Calculated properties

Formula, Symmetry, Method, Longitudinal sound speed cl [km/s], Shear wave velocity [km/s], Debye temperature TD [K], lab value
LiNbO3-type lithium tantalate, -, RPBE, 5.37, 3.19, 470, "longitudinal speed of sound 6.19 km/s (acoustic velocity for backward Brillouin scattering), transverse speed of sound 3.514 km/s (trigonal, 298 K, Hill average of measured adiabatic single-crystal elastic constants), Debye temperature 452 K (single crystal, diffraction)"
antifluorite magnesium silicide, -, AM05, 7.64, 4.82, 571, "Debye temperature 578 K (from elastic constants, from measured elastic constants)"
gamma-Si3N4, Fd-3m, rVV10, 12.4, 7.89, 1248, "longitudinal speed of sound 12.55 km/s (cubic spinel (gamma), ceramic, Brillouin scattering), transverse speed of sound 7.84 km/s (cubic spinel (gamma), ceramic, Brillouin scattering); Si3N4 (phase not stated): Debye temperature 1248 K"
cubic cadmium fluoride, -, rev-vdW-DF2, 4.76, 2.18, 302, "longitudinal speed of sound 4.838 km/s (fluorite, 295 K, Hill average of single-crystal constants, ultrasonic pulse), transverse speed of sound 2.26 km/s (fluorite, 295 K, Hill average of single-crystal constants, ultrasonic pulse), Debye temperature 328 K"
orthorhombic neodymium gallate, -, AM05, 6.15, 3.29, 482, "Debye temperature 514.2 K (77 K, from elastic constants, ultrasonic elastic constants)"
cubic BaSnO3, Pm-3m, r²SCAN+D4, 6.46, 3.81, 521, "longitudinal speed of sound 6373 m/s (cubic, ceramic, ultrasonic pulse-echo), transverse speed of sound 3.82 km/s (polycrystal, 95% dense, 295 K, ultrasonic pulse-echo), Debye temperature 522 K (ceramic, from elastic constants, 95% dense, ultrasonic pulse-echo)"
A15 V3Ir, -, MS2, 6.43, 3.57, 496, Debye temperature 445 K (A15)
MAX-phase chromium aluminum carbide, -, revPBE, 8.02, 4.92, 720, "longitudinal speed of sound 7550 m/s (211 MAX phase), transverse speed of sound 4770 m/s, or 4.77 km/s (211 MAX phase), Debye temperature 648 K (211 MAX phase, calorimetric)"
rock-salt sodium chloride, -, revTPSS, 4.54, 2.66, 309, "longitudinal speed of sound 4.547 km/s (rock salt, 300 K, Hill average of measured single-crystal constants, ultrasonic pulse), transverse speed of sound 2.59 km/s (halite, isotropic polycrystalline average), Debye temperature 280 K (calorimetric, Debye fit near T = 0.3 theta)"
monoclinic NaV2O4, No. 15, vdW-DF3-opt2, 6.04, 3.34, 447, -
KTaO3, Pm-3m, MS2, 7.42, 4.36, 612, "Debye temperature 594 K (cubic perovskite, from elastic constants)"
rock-salt silver bromide, -, r2SCAN, 3.02, 1.25, 145, "longitudinal speed of sound 3.06 km/s (low temperature, LA phonon velocity near zone centre), Debye temperature 140 K (calorimetric, fit at T near theta/2)"
α-SnS, Pnma, revPBE, 2.47, 1.55, 161, "longitudinal speed of sound 3715 m/s (ultrasonic pulse echo), transverse speed of sound 1701 m/s (ultrasonic pulse echo), Debye temperature 300 K (orthorhombic layer, calorimetric, three-dimensional Debye fit over narrow temperature range)"
fcc rhodium, -, revTPSS, 6.51, 3.74, 516, "longitudinal speed of sound 6.194 km/s (298 K), transverse speed of sound 3.64 km/s, Debye temperature 478 K (from the low-temperature heat capacity, on a sample of 99.98% purity)"
bcc molybdenum, -, LAK, 6.45, 3.48, 454, "longitudinal speed of sound 6.3 km/s, transverse speed of sound 3350 m/s (bcc), Debye temperature 379 K (calorimetric)"
hexagonal EuAuSb, No. 194, BLYP, 2.69, 1.39, 148, -
B1 rubidium chloride, -, vdW-DF-cx, 3.05, 1.69, 161, "longitudinal speed of sound 3.068 km/s (rock salt, 300 K, Hill average of single-crystal elastic constants, resonance), transverse speed of sound 1.653 km/s (rock salt, 300 K, Hill average of single-crystal elastic constants, ultrasonic pulse), Debye temperature 165 K (calorimetric, limit T to 0 K)"
cubic cobalt diselenide, -, OFR2, 5.19, 3.01, 392, "Debye temperature 345 K (calorimetric, low-temperature specific heat)"
chalcopyrite AgGaS2, I-42d, optB86b-vdW, 4.37, 1.93, 230, Debye temperature 255 K (T -> 0 K)
LiCa3OsO6, R-3c, rVV10, 5.92, 3.29, 469, -
hcp cadmium, -, optB86b-vdW, 2.95, 1.45, 171, "longitudinal speed of sound 2800 m/s, or 2.8 km/s (typical value), transverse speed of sound 1.5 km/s (293 K, isotropic solid), Debye temperature 209 K (A3)"
TiRh, P4/mmm, OFR2, 5.74, 2.52, 347, TiRh (phase not stated): Debye temperature 383 K (calorimetric)
hexagonal YAuGe, No. 186, BLYP, 3.73, 1.96, 231, "Debye temperature 289 K (calorimetric, T^3 term of the low-temperature specific heat)"
B33 ZrNi, Cmcm, AM05, 5.09, 2.21, 287, Debye temperature 270 K (CrB type)